Computed values

Crystal & Space group & System & Functional & Remark & net magnetic moment μ [μ_B/atom] & experiment \\
\hline
Co2 Cr1 Si1 & No. 225 & - & DFT-r2SCAN & - & 1.0 & - \\
α-MnSe & Fm-3m & - & DFT-HSE06 & not the ground state & 2.5 & - \\
As2 Cd2 Eu1 & No. 164 & - & DFT-PBE & - & 1.4 & saturation moment per atom 1.42 μB (trigonal layered, in a saturating field, 2 K, SQUID magnetisation) \\
Fe2CoB & I-4 & - & DFT-PBE & - & 1.3 & - \\
Co3 Fe1 O16 P4 & No. 6 & - & DFT-r2SCAN & - & 0.0 & - \\
P2 S6 Ti1 V1 & - & free-standing 2D crystal, both in-plane lattice constants changed by +0.8% & DFT-PBE & doubtful & 0.1 & - \\
Au1 Er1 Ga1 Sc1 & No. 216 & - & DFT-r2SCAN & - & 0.7 & - \\
Mn1 Ni2 Si1 & No. 225 & - & DFT (LDA) & - & 0.9 & - \\
Fe2CoPt & Cmcm & +1.5% shear strain between [010] and [100] & DFT-PBEsol & - & 1.8 & - \\
F6 Mn3 Na1 O2 & No. 14 & - & DFT-r2SCAN & - & 1.0 & - \\
Cr1 N3 Zr2 & No. 139 & - & WC & - & 0.4 & - \\
Co3 Pd4 Sn4 & No. 156 & - & revTPSS & - & 0.1 & - \\